Calculated properties

HSE06 run on F₈InLi₂Ni in Cmmm, No. 65, P = 6 GPa finished: computed band gap = 3.3 eV
MS-PBEl run on ordered CdSe₀.₃₇₅Te₀.₆₂₅ in P3m1, No. 156 finished: computed band gap = 0.5 eV
HSE06 run on CoFeLa₂O₆ in R3̄, No. 148, -1.5% [0001] uniaxial strain finished: computed band gap = 2.9 eV
HSE06+D3 run on ruthenocene (C₁₀H₁₀Ru), applied [100]–[001] shear of +3% finished: computed band gap = 5.2 eV
TASK run on ordered InAs₀.₂Sb₀.₈ in I4̄, No. 82 finished: computed band gap = 0.3 eV
HSEsol run on Rh4CuAl5 in P4/mmm, -2.4% biaxial strain in the (001) plane finished: computed band gap = 0.0 eV
LDA run on BaZrNi2Sb2 in R3m, on the lattice of CaZrNi2Sb2 finished: computed band gap = 0.4 eV
PBEsol run on YCrO3 in Pnma, +0.8% uniaxial strain along [100] (remark: not the ground state) finished: computed band gap = 1.0 eV
GFN1-xTB (tight binding) run on S₂Se₃TeW₃ in Cm, No. 8 (remark: doubtful: it relaxed to a cell whose proportions differ from the given one's by over 8%) finished: computed band gap = 0.5 eV
PBEsol run on Ga₂GeTe₄ in I4̄m2, No. 119 finished: computed band gap = 0.0 eV
AM05 run on CdPb₄S₃Se₂ in R3m, No. 160, -0.75% (112̄0) biaxial strain finished: computed band gap = 0.5 eV
TM run on In₇Pd₃ in Im3̄m, No. 229 finished: computed band gap = 0.0 eV
HSE06 run on Mg₇Se₅Te₂ in R3m, No. 160 finished: computed band gap = 2.5 eV
PBEsol run on PdRu₃Sc₄ in I4₁/amd, No. 141 finished: computed band gap = 0.0 eV
r2SCAN+D4 run on CCdFKO₃ in P6̄m2, No. 187 finished: computed band gap = 2.7 eV; vs measured: optical gap = 5.46 eV (powder, UV-vis diffuse reflectance)
DD-RSH-CAM run on Mg₅Se₄Te₂Zn in P3m1, No. 156 finished: computed band gap = 2.3 eV
HSE06 run on ThCu2Sb2 in P-3m1, +0.75% biaxial strain in the (0001) plane finished: computed band gap = 0.0 eV
LDA run on Nb₂PdS₆, freestanding sheet finished: computed band gap = 0.0 eV
r2SCAN run on BiCa₂O₆Ta in Amm2, No. 38 finished: computed band gap = 3.5 eV
HSE06 run on La3CdO4 in Pm-3m finished: computed band gap = 0.0 eV
r2SCAN run on LaLuH2O2S2 in Pm finished: computed band gap = 3.1 eV
HSE06 run on MgPb4SSe4 in I4/m, at 6 GPa finished: computed band gap = 1.1 eV
HSE06 run on AlCr₄Mo in F4̄3m, No. 216, +0.75% [110] uniaxial strain finished: computed band gap = 0.0 eV
r2SCAN run on strontium peroxide (SrO₂) in I4/mmm, No. 139, P = 9 GPa finished: computed band gap = 3.4 eV